Crystal; Symmetry; System; observed; Theory; Remark; Result
Mn1 V1; Pm3̄m; -; volume 12.19 Å³/atom (diffraction); PBEsol; -; atomic volume 11.4 A^3/atom
O6 Pb1 Sn2 Sr1; P6̄m2; -; -; r2SCAN; -; "mass per unit volume 6.860 g/cc; mean NN distance 2.233 Å; unit-cell edge length a 5.681 Å; length of lattice vector c 5.441 Å; average Sn-site bond length (6 nearest neighbors) 2.081 Å"
NiCo2Si6; P-3m1; at 5 GPa; -; rev-vdW-DF2; -; calculated bandgap 0.00 eV
Ge3 N8 Si2 Sn1; Imm2; (001) in-plane biaxial strain of +1%; -; PBE; -; electron band mass 0.24 m₀
LiZrNbAg; Pmm2; +2% biaxial strain in the (100) plane, other dimensions held; -; PBE; doubtful; strain-induced change in total energy 7.592 meV atom⁻¹
Mo3 N4 Ta1; P2/m; uniaxial [001] strain of +0.75%; -; LDA; -; DOS near E_F (about ±0.2 eV) 0.490 states/eV per atom
Al1 Li3 Sr1 Te4; P4̄3m; (001) in-plane biaxial strain of +1%; -; PBE; -; electron band mass 0.31 m₀
Ge1 Sb4 Sn1 Te8; Cm; +2% axial strain along [001] at fixed cross-section; -; PBE; -; "strain-induced change in total energy 2.156 meV atom⁻¹; uniaxial stress σ (positive in tension) 0.939 GPa"
Cd2 Ge1 Mg1 O4; P3m1; -; -; LDA; -; DOS near E_F (about ±0.2 eV) 0.111 states/eV per atom
S1 Sb2 Te2; -; 2D sheet, under an in-plane biaxial strain of +1.5%; -; PBEsol; doubtful: the k-points may have missed a band edge, or a crossing of bands; electron affinity χ 5.04 eV
Pt1 Si7 W4; Amm2; under 4 GPa; -; r2SCAN; -; calculated bandgap 0.00 eV
N2 O1 Ti2; Cmc2₁; -; -; PBE; -; atomic volume 16.7 A^3/atom
Fe1 Ni9 Pt2; P4/mmm; -; -; LDA; -; "DOS near E_F (about ±0.4 eV) 1.322 states/eV per atom; spin polarization near the Fermi level -53.92 %; largest single-site spin moment (m_max) 2.857 μ_B"
lanthanum oxyfluoride; F4̄3m; -; -; PBE; -; "polycrystalline shear modulus in the Voigt-Reuss-Hill approximation 47.10 GPa; Hill Young's modulus E_H 124.8 GPa; ΔE relative to R3̄m 55.69 meV atom⁻¹; ν_VRH 0.325; longitudinal sound speed in the polycrystalline material 5.488 km s⁻¹"
N2 Ta1 V1; Imm2; uniaxial [010] strain of -1.5%; -; PBE; -; "unit-cell edge length a 2.884 Å; unit-cell edge length b 10.96 Å; length of lattice vector c 4.953 Å; mass per unit volume 11.02 g/cc; mean NN distance 2.116 Å; shortest V–neighbor distance in the first coordination shell 2.117 Å"
Cu7 In1 O4; C2/m; -3% biaxial strain in (100), no Poisson relaxation; -; MACE-MPA-0 (machine-learned potential); -; "strain-induced change in total energy 11.42 meV atom⁻¹; mean in-plane stress σ_∥ (positive = tensile) -4.571 GPa"
ordered Ge₁.₅Si₁.₅N₄; Cc; -; -; optB86b-vdW; -; electron band mass 0.38 m₀
stishovite (silica); -; +2.25% shear, axes [110] and [001]; -; PBEsol; doubtful: differences from other cells or methods may come from unequal k-meshes, smearings or other settings; lowest ω_opt(Γ) (< 0 if imaginary) 216.9 1/cm
Co1 Cs2 Se2; Ibam; -; -; PBE; not the ground state; largest single-site spin moment (m_max) 2.264 μ_B
GeSi3O8; Cmmm; -; -; PBE; -; "unit-cell edge length a 6.046 Å; unit-cell edge length b 6.098 Å; length of lattice vector c 5.500 Å; mass per unit volume 4.666 g/cc; mean NN distance 1.791 Å; shortest Si–neighbor distance in the first coordination shell 1.773 Å"
C2 Cs2 Pd1; P3̄m1; -; -; HSE06@PBE; -; calculated bandgap 2.64 eV
PbSe; -; sheet, -2% biaxial strain in its plane; -; PBEsol; -; "hole effective mass m_h* harmonically averaged over directions 0.096 m₀; strain-induced change in total energy 11.11 meV atom⁻¹; average in-plane stress (tensile positive) -1.953 N/m"
orthorhombic lithium magnesium nitride; -; -; -; PET-OMAD-S (machine-learned potential); -; lowest ω_opt(Γ) (< 0 if imaginary) 153.0 1/cm
Co2 Ga1 Li1 O4; C2/m; -; -; WC; doubtful; DOS near E_F (about ±0.2 eV) 0.083 states/eV per atom
C1 Ge1 Si1 Sn1; Cm; (001) in-plane biaxial strain of +0.75%; -; LDA; -; DOS near E_F (about ±0.2 eV) 0.276 states/eV per atom
ordered Zr₀.₂Ti₀.₈N; I4/m; uniaxial [100] strain of +2.4%; -; PBE; -; atomic volume 10.3 A^3/atom
Co1 Mo1 Rh1 W1; Pmmm; under 7.5 GPa; -; PBE; -; "DOS near E_F (about ±0.2 eV) 0.549 states/eV per atom; mean magnitude of the group velocity on the Fermi surface 5.958 10⁵ m/s"
hexagonal perovskite rubidium nickel chloride; -; -; ordered moment 1.3 μB (for Ni, extrapolated to 0 K, neutron diffraction); revPBE; -; largest single-site spin moment (m_max) 1.500 μ_B
InGaAl2P4; R3m; -; -; GFN1-xTB (tight binding); without LO-TO splitting; highest Γ-point phonon frequency 407 1/cm
cubic hafnium oxide; Fm3̄m; -; -; LDA; doubtful: it includes the strain energy of another functional's geometry; ΔE relative to P21/c 59.60 meV atom⁻¹
alpha-manganese(II,III) oxide; -; (100) in-plane biaxial strain of +1%; -; SevenNet-0 (machine-learned potential); not the ground state; "strain-induced change in total energy 1.356 meV atom⁻¹; mean in-plane stress σ_∥ (positive = tensile) 1.817 GPa"
ScAlN2; R-3m; +2% biaxial strain in the (0001) plane; -; PBE; -; electron band mass 0.36 m₀